Computed values

magnesium oxide (MgO2) (Pa-3), biaxially strained by -0.5% in the (001) plane by DFT (r2SCAN) -> static ε_r 6.2
magnesium gadolinium oxide (MgGd3O) (Pm-3m) by MACE-MPA-0 (machine-learned potential) (remark: not the ground state) -> volume 23.5 Å3/atom
LaBi2O4Cl (P4/mmm) by PBEsol+SOC -> calculated minimum direct band gap 1.412 eV; vs measured: LaBi2O4Cl (P21/c): band gap = 2.79 eV (powder, optical absorption edge)
FeAsTe (P21/c) by PBE0 -> calculated minimum direct band gap 2.454 eV
Pt3Au2 (P-3m1), +3% biaxial strain in the (11-20) plane by PET-OMAD-S (machine-learned potential) -> ΔE vs. the undeformed cell 27.04 meV per atom, avg. in-plane stress (+ = tension) 9.256 GPa
zirconium nitride (Zr3N4) (R-3m) by DFT (r2SCAN) (remark: without LO-TO splitting) -> ω_max(Γ) 687 1/cm
Sr3Ca3GeO8 (C2/m), -1.5% biaxial strain in the (001) plane by DFT (PBEsol) -> volume 14.8 Å3/atom
Tl2AlGaS4 (I-42m) by DFT-LDA -> density of states N(E) averaged over approximately E_F ± 0.2 eV 0.115 states/eV per atom
scheelite SrWO4 (I41/a) by DFT (r2SCAN) -> volume 14.7 Å3/atom
yttrium cobalt ruthenium phosphide (Y2CoRu3P4) (C222), biaxially strained by -1% in the (001) plane by PET-OMat-S (machine-learned potential) -> lowest Γ-point phonon frequency excluding acoustic modes (imaginary reported as negative) 106.1 1/cm
scandium rhodium nickel boride (ScRh2NiB) (P4/mmm), biaxially strained by +1.5% in the (110) plane by TM -> volume 13.2 Å3/atom
Sc2InAlN4 (P2/m), +2.4% uniaxial strain along [100] by DFT (r2SCAN) -> ΔE vs. the undeformed cell 6.052 meV per atom, uniaxial stress (tension positive) 7.351 GPa
KAg3ZrSe4 (P-43m), +1.6% uniaxial strain along [110], other dimensions held by PET-OMat-S (machine-learned potential) (remark: without LO-TO splitting) -> ω_max(Γ) 271 1/cm
intermetallic Sr6Ir3Zn2Cd (Cm) by SCAN+rVV10 (remark: doubtful: it includes the strain energy of another functional's geometry) -> ΔH_mix relative to Sr2IrZn (R3m) and Sr2IrCd (R3m) 0.339 meV per atom
intermetallic HfZr3Zn2 (P4mm), with the lattice vectors of HfZr3Au2 by DFT (r2SCAN) -> ρ_ph(300 K) in the ab plane 45.03 μΩ-cm, c-axis electron-phonon resistivity at 300 K 78.23 μΩ-cm, dimensionless electron–phonon coupling λ_el-ph 0.590, electron mean free path at 300 K 2.935 nm
intermetallic Y2AuPd (Fm-3m) by DFT (PBEsol) -> Debye temperature from elastic constants 223.4 K
KNa2BiBr6 (R3), +1.6% biaxial strain in the (0001) plane, other dimensions held by revTPSS -> calculated minimum direct band gap 3.892 eV
SrAgP (P-6m2), on the lattice of SrPdP by LDA+SOC -> density of states N(E) averaged over approximately E_F ± 0.2 eV 0.345 states/eV per atom, ⟨v_F⟩ 4.093 10⁵ m/s
cesium cadmium sulfide (Cs2CdS2) (Ibam), biaxially strained by +0.8% in the (010) plane by hybrid DFT (HSE06) -> calculated bandgap 3.26 eV
titanium silicide (TiSi) (Fm-3m) by hybrid DFT (HSE06) -> density of states N(E) averaged over approximately E_F ± 0.4 eV 0.215 states/eV per atom, highest Gamma-point phonon wavenumber of the calculated cell 412.9 1/cm
sodium strontium phosphide (NaSrP) (R-3m) by DFT-LDA (remark: doubtful: it includes the strain energy of another functional's geometry) -> formation enthalpy -0.78 eV/atom
CaMgSn2O6 (Imm2) by DFT (r2SCAN) -> static ε_r 23.1
Ca3N2 (P-3m1), +2.4% biaxial strain in the (10-10) plane by DFT (r2SCAN) -> volume 17.5 Å3/atom
half-Heusler NbIrGe by DFT (PBEsol) -> volume 17.6 Å3/atom; vs measured: NbIrGe (Pnma): volume = 15.52 Å³/atom (diffraction)
PbO (P42/mnm) by SevenNet-0 (machine-learned potential) -> volume 19.8 Å3/atom; vs measured: PbO (P4/nmm): volume = 19.67 Å³/atom (182 K, diffraction)
molybdenum arsenide (MoAs2) (C2/m) by MACE-MPA-0 (machine-learned potential) -> lowest Γ-point phonon frequency excluding acoustic modes (imaginary reported as negative) 132.6 1/cm
barium gold copper phosphide (Ba2AuCuP2) (P-6m2) by PET-OMat-S (machine-learned potential) (remark: without LO-TO splitting) -> ω_max(Γ) 201 1/cm
barium copper oxide (BaCu3O4) (Cmmm) by DFT-LDA -> density of states N(E) averaged over approximately E_F ± 0.2 eV 0.412 states/eV per atom, largest atomic spin magnetic moment 0.000 μB
LaMgPd2Zn (I-4m2) by PET-MAD-S 1.6 (machine-learned potential) (remark: without LO-TO splitting) -> ω_max(Γ) 260 1/cm
TeO2 (Pmc21) by SevenNet-0+D3(BJ) (machine-learned potential) -> formation enthalpy -1.08 eV/atom; vs measured: TeO2 (P43212): formation enthalpy = -322.7 kJ/mol (298.15 K)
Sn5SSe2Te2 (R3m) by PBE0 -> calculated minimum direct band gap 0.753 eV
Sr2H2O2ClBr (P3m1) by hybrid DFT (HSE06) -> calculated bandgap 5.75 eV